Computed values

Q: What does DFT-PBEsol give for ZnB12O14(OH)10 in P21/c?
A: The volume per atom is 8.9 Å³/atom.
Experiment gives it a volume of 8.94 Å³/atom (296 K, diffraction).

Task: estimate the revPBE result for CeTe3 in Cmcm (remark: it relaxed far from the starting structure).
Answer: volume per atom 39.7 Å³/atom
Measurements on CeTe3 (Ama2) find a volume of 31.13 Å³/atom (diffraction).